Computed values

According to MACE-MPA-0 (machine-learned potential), CoRuNi2Cu8 (I4/mmm, tetragonal) has a ΔE_f of 0.10 eV atom⁻¹. According to HSE, gamma-GeSe (P6_3mc, hexagonal) has a calculated minimum direct energy gap of 0.324 eV. When GeSe (orthorhombic layered, Pnma) is measured, the smallest direct gap is 1.21 eV (300 K, photoreflectance). At the r²SCAN level, YPd5Se (P4/mmm, tetragonal) (under uniaxial strain of +3% in the [001] direction) (remark: doubtful: the k-mesh, or the interpolation on it, may be too coarse) shows a density of electronic states g(E) within roughly 0.2 eV on either side of the Fermi level of 0.476 states/eV per atom. At the r²SCAN level, Ba2Sr4N3H3 (C2/m, monoclinic) ((010)-plane biaxial strain: +1%) (remark: doubtful) shows a hole effective mass (harmonic mean over directions) of 2.059 m_0. According to HISS, WMo2S2Se2Te2 (P3m1, trigonal) has a calculated band-gap energy of 0.00 eV. At the SevenNet-l3i5 (machine-learned potential) level, Fe3Zn (Fm-3m, cubic) (remark: without LO-TO splitting) shows an ω_max(Γ) of 255 cm⁻¹. According to SCAN+rVV10, CuIn4AlTe8 (P-42m, tetragonal) (remark: doubtful: it includes the strain energy of another functional's geometry) has a ΔE_f of -0.35 eV atom⁻¹. At the rev-vdW-DF2 level, Pb2Sn2TeSSe2 (Cm, monoclinic) shows a ΔE_f of -0.47 eV atom⁻¹. At the GGA-PBEsol level, NdNi4Si (Cmmm, orthorhombic) shows a lattice constant a of 5.047 Å, a lattice parameter b of 8.120 Å, a unit-cell parameter c of 3.927 Å, a ρ of 8.401 g/cm^3 and an avg. NN distance r_NN of 2.434 Å. When it is measured, a = 5.135, b = 8.301, c = 3.971 Å (polycrystal, 298 K, powder X-ray diffraction, on the paper's own axes). At the DFT-LDA level, Ga4Al3As7 (R3) (at 4 GPa) (remark: doubtful: the result may owe much to the strain of another method's geometry) shows a hole effective mass (harmonic mean over directions) of 0.164 m_0. At the r²SCAN level, Ni3Sn4 (C2/m, monoclinic) (under +3% shear between [001] and [010]) shows a density of electronic states g(E) within roughly 0.2 eV on either side of the Fermi level of 0.388 states/eV per atom, an E_strained − E_unstrained of 3.056 meV per atom and a shear stress τ of 1.867 GPa. According to GGA-PBEsol, La2Cu2ZnCd (P-3m1, trigonal) (remark: without LO-TO splitting) has an ω_max(Γ) of 171 cm⁻¹. At the r²SCAN level, Mg5Zr3 (I4/mmm, tetragonal) ((001)-plane biaxial strain: -4.5%) shows a volume per atom of 21.2 Å^3/atom. According to SG4, CdInAsTe (R3m, rhombohedral) has an elastic tensor component C44 of 15.52 GPa, a ν_H of 0.329, a v_L (polycrystal) of 3.534 km/s, a polycrystalline transverse sound velocity of 1.785 km/s and a θ_D from elastic constants of 189.6 K. According to HSE03, CClN (Imm2, orthorhombic) has a CBM effective mass of 1.06 m_0. At the r²SCAN level, Cu2HgSnSSe3 (Cm, monoclinic) (under uniaxial strain of -1% in the [001] direction) shows a longest Sn bond length in the first coordination shell of 2.581 Å and an average lateral strain of 0.341 %.